Calculated properties

BaAu2VSe4 [I222]
functional: PBEsol
density of states within about 0.2 eV of the Fermi level: 0.452 states/eV per atom
spin polarisation near the Fermi level: 96.43 %
largest spin moment on one atom: 1.081 μB

LaFAt2 [R3m, rhombohedral], isolated sheet, number of layers: 2
functional: LDA
computed smallest direct gap: 2.007 eV

VW3CN3 [P3m1, trigonal], neutral nitrogen self-interstitial, 32-atom supercell, elemental reference states
functional: HSE06
remark: doubtful: it includes the strain energy of another functional's geometry
defect formation energy: 2.98 eV

ordered Sr0.25Ca1.75Ni [P1, triclinic]
functional: PET-OMat-S (machine-learned potential)
bulk modulus: 22 GPa

Ti2VSn [P4/mmm], (110) surface, 4.7 Å film
functional: LDA
remark: doubtful: it includes the strain energy of another functional's geometry
surface energy: 1.78 J/m²

ordered InP0.25As0.5Sb0.25 [I-42m, tetragonal], (100) surface, t_film = 15.4 Å
functional: PBEsol
surface energy: 0.85 J/m²

AgAu5Zn3Ga6 [P31m], middle pair
functional: GAM
remark: doubtful: it includes the strain energy of another functional's geometry
interaction energy of the pair (negative for attraction): -0.030 eV

Ti2VSn2S10 [C2/m, monoclinic]
functional: r2SCAN
net moment: 0.07 μB per atom

Sn2Te5 [C2/m, monoclinic], (100) surface, t_film = 17.5 Å
functional: HISS
electron affinity: 3.76 eV

La3BiSe2 [P-3m1], (10-10) surface, 7.6 Å film
functional: LDA
remark: doubtful: it includes the strain energy of another functional's geometry
surface energy: 1.11 J/m²

Ir2Co2PtAl5 [C2/m, monoclinic], neutral aluminum monovacancy (next to 6 Al, 3 Co, 3 Ir and 2 Pt), 30-atom supercell, elemental reference states
functional: PBEsol
remark: doubtful: it relaxed to a cell whose proportions differ from the given one's by over 8%
defect formation energy: 2.74 eV

Ca2CdI6 [C2/m, monoclinic], isolated sheet, number of layers: 2
functional: rVV10
ionization potential: 6.63 eV

Cr2ZnC [R-3m, rhombohedral], (11-20) surface, t_film = 4.2 Å
functional: PBEsol
net moment: 0.46 μB per atom

NbV2Ga3F18 [P-1, triclinic]
functional: r2SCAN
remark: doubtful
mean electron mass: 2.44 electron masses

Mg3YZn3 [P6_3/m, hexagonal], (0001) surface, t_film = 9.1 Å
functional: N12-SX
remark: doubtful: it includes the strain energy of another functional's geometry
surface energy: 1.10 J/m²

Mn2Ru5RhGa4 [Cm]
functional: SevenNet-l3i5 (machine-learned potential)
remark: not the ground state
volume: 13.7 Å³ per atom

GaAlO3 [Cm, monoclinic], neutral oxygen monovacancy (site 1 of 9), 30-atom supercell, elemental reference states
functional: LDA
remark: doubtful: it includes the strain energy of another functional's geometry
defect formation energy: 5.03 eV

magnesium monoxide [P6_3mc, hexagonal], (10-10) surface, t_film = 11.3 Å
functional: r2SCAN
computed band gap: 2.52 eV
expt.: bulk MgO (magnesia, Fm-3m): band gap 7.8 eV

CsTlBr2 [R-3m], neutral Tl interstitial, 28-atom cell, from the pure elements
functional: WC
remark: doubtful: it includes the strain energy of another functional's geometry
defect formation energy: 1.41 eV

BaMn2Bi2 [I4/mmm, tetragonal], (100) surface, t_film = 6.8 Å
functional: r2SCAN
remark: not the ground state; doubtful: it includes the strain energy of another functional's geometry
surface energy: 0.80 J/m²

ReB2-type RuB2 [P63/mmc]
functional: PBEsol
computed band gap: 0.00 eV
expt.: RuB2 (orthorhombic layered, puckered boron honeycomb, Pmmn): band gap 0 eV (metallic, no gap)

LiBaGaP2 [C2/m]
functional: GAM
mean electron mass: 0.40 electron masses

Ti2MoCoIr2Si3 [Amm2, orthorhombic]
functional: r2SCAN
mean distance from Ir to its 12 nearest neighbours: 2.700 Å

ZrTeS4 [C2/m, monoclinic], isolated sheet, number of layers: 3
functional: MS-B86bl
hole mass (harmonic mean over directions): 0.271 m_e

Li3HTeO4 [P21/m], neutral Li-on-Te antisite, 36-atom cell, from the pure elements
functional: r2SCAN+D3(BJ)
defect formation energy: 5.06 eV

β-As2Te3 [R-3m], P substituting for As, 1 in 14
functional: r2SCAN+D3(BJ)
lattice constant a: 4.047 Å
lattice constant c: 29.88 Å
mean distance from the doped site to its 6 nearest neighbours: 2.926 Å
change in volume per atom: 0.437 %

BaPdAs [P-6m2, hexagonal], (11-20) surface, t_film = 4.3 Å
functional: TM
work function: 3.42 eV

TaSn4Se10 [P-3m1, trigonal]
functional: optB88-vdW
density of states within about 0.4 eV of the Fermi level: 0.203 states/eV per atom

Mg4Au2Zn [R-3m, rhombohedral], substitutional indium impurity at the zinc site, 1 of 7 replaced
functional: r2SCAN
density of states within about 0.4 eV of the Fermi level: 0.274 states/eV per atom

platinous sulfide [P4_2/m, tetragonal], substitutional ruthenium impurity at the platinum site (site 3 of 3), 12.5% Ru doping
functional: HSE06
computed widest gap near the Fermi level: 0.367 eV
computed gap between filled and empty levels: 0.367 eV
expt.: undoped PtS (P42/mmc): optical gap 0.8 eV (300 K, direct)

Mn2CoAl [P4mm, tetragonal], substitutional rhodium impurity at the cobalt site, 1 of 8 replaced
functional: r2SCAN
density of states within about 0.4 eV of the Fermi level: 0.625 states/eV per atom
spin polarisation near the Fermi level: -22.56 %
net spin moment of the cell: 62.07 μB
largest spin moment on one atom: 3.545 μB

aragonite calcium carbonate [Pnma, orthorhombic], (001) surface, t_film = 4.0 Å
functional: PBEsol
ionization potential: 5.49 eV